DFT results

Within GAM, IrLiSe2 [P-3m1, no. 164] is found to have a cell volume per atom of 19.2 Å^3/atom.

Within MACE-MPA-0 (machine-learned potential), LuZr3N4 [Pm-3m] is found to have a cell volume per atom of 12.3 Å^3/atom.

Ti2CdC [P63/mmc] was studied in r2SCAN, where its cell volume per atom equals 14.9 Å^3/atom.

Within rev-vdW-DF2, CuInTe2 [R3m, no. 160] is found to have a cell volume per atom of 31.4 Å^3/atom. Experiment gives CuInTe2 (I-42d) a volume of 29.33 Å³/atom (diffraction).

Cs2KRbO4Cl2 [Cm] was studied in MACE-MPA-0 (machine-learned potential), where its cell volume per atom equals 30.1 Å^3/atom.

AuLaO2 [P6_3/mmc, no. 194] was studied in PET-MAD-S 1.6 (machine-learned potential), where its cell volume per atom equals 16.1 Å^3/atom.

Within MACE-MPA-0 (machine-learned potential), CdNiSnSe4 [I-4] (remark: not the ground state) is found to have a cell volume per atom of 26.6 Å^3/atom.

AlGeNi [F-43m, no. 216] (ε_[110] = +2.4%, uniaxial) was studied in SevenNet-l3i5 (machine-learned potential), where its cell volume per atom equals 15.0 Å^3/atom.

O8ScV2Y [I-4, no. 82] was studied in MS-PBEl, where its cell volume per atom equals 11.4 Å^3/atom.

Within r2SCAN, YScIrZn [F-43m] is found to have a cell volume per atom of 19.2 Å^3/atom.

Within SevenNet-0 (machine-learned potential), Cd3Se2Te [Imm2] is found to have a cell volume per atom of 32.0 Å^3/atom.

Mg4ZnSe5 [R3m] (+3% uniaxial strain along [1-100]) was studied in HSE06, where its cell volume per atom equals 26.0 Å^3/atom.